Computed values

Crystal	Symmetry	Case	observed	Method	Remark	Result
VBr2	Fd-3m, no. 227	-	-	r²SCAN+U+rVV10	-	maximum on-site magnetic moment 2.57 μ_B; net magnetization 0.00 T; E(lowest non-FM order) − E(FM) -18 meV per magnetic atom
BaFe2Se4	I4/m, no. 87	-	-	HSE	-	calculated band gap 1.9 eV
BaSrS4	P4/nbm, no. 125	-	-	r²SCAN	-	ΔH_f -1.6 eV per atom
BaCrF4	I4/mcm, no. 140	-	-	GGA-PBE	-	calculated band gap 2.1 eV
EuAg	Pnma, no. 62	-	-	GGA-PBE	-	maximum on-site magnetic moment 6.86 μ_B; net magnetization 1.43 T; absolute spin polarisation at the Fermi level 38 %; E(lowest non-FM order) − E(FM) 8 meV per magnetic atom
ThOs2Sn	Fm-3m, no. 225	-	-	HSE	-	calculated band gap 0.4 eV
NaSb(BF4)F3	Pmn21	-	-	GGA-PBE	-	atomic volume 19 A^3/atom
Ni3S2	P-421m, no. 113	-	Ni3S2 (R32): volume = 13.50 Å³/atom (diffraction)	r²SCAN	-	atomic volume 13 A^3/atom
Sr2ZnBi2	Pmmn, no. 59	-	-	r²SCAN	-	ΔH_f -0.9 eV per atom
CsRbS	P4/nmm	-	-	r²SCAN	-	atomic volume 39 A^3/atom
K5V4Mo7O31	Amm2, no. 38	-	-	r²SCAN	the magnetic order is undecided	maximum on-site magnetic moment 0.27 μ_B; net magnetization 0.00 T; absolute spin polarisation at the Fermi level 0.0 %; E(lowest non-FM order) − E(FM) -6 meV per magnetic atom
PdMoF6	R-3	element: Li	-	r²SCAN+U	-	V_avg for Li intercalation 3.64 V; Li insertion capacity 83 mAh/g
Sr4CaO5	I4/m	-	-	HSEsol	-	calculated min. direct gap 4.84 eV; density 4.89 g cm⁻³; decomposition energy (negative if stable) 19 meV/atom
LiBaSF	P4/nmm	-	-	HSE	-	calculated min. direct gap 4.62 eV
Sc2ZnGa	Cmcm, no. 63	-	-	r²SCAN	-	magnetization M 0.0 μB per atom
Cu2MgSe2	P-3m1, no. 164	-	-	HSEsol	-	ΔH_f -0.7 eV per atom
Rb4PdSb4	C2/m, no. 12	-	-	r²SCAN+rVV10	-	ΔH_f -0.5 eV per atom
Mn2AuGe	P4/mmm	-	-	r²SCAN	-	density 9.87 g cm⁻³; cohesive energy E_c 3.59 eV per atom; N(E_F) 0.366 per eV per atom
Mn3SeS2	Immm, no. 71	-	-	r²SCAN	-	ΔH_f -1.0 eV per atom
Ba2Sr2Cu3FeO8	P-4m2, no. 115	-	-	r²SCAN	-	ΔH_f -2.0 eV per atom
InOF	Cmmm	-	InOF (Fddd): density = 6.6 g/cm³	r²SCAN	-	density 6.07 g cm⁻³; decomposition energy (negative if stable) 70 meV/atom; cohesive energy E_c 4.27 eV per atom
KLuTe2	R-3m, no. 166	-	-	GGA-PBE	-	atomic volume 35 A^3/atom
GaTaO4	P21, no. 4	-	-	r²SCAN+rVV10	-	atomic volume 10 A^3/atom
NbMoFeB2	Cmmm, no. 65	-	-	r²SCAN	-	ΔH_f -0.6 eV per atom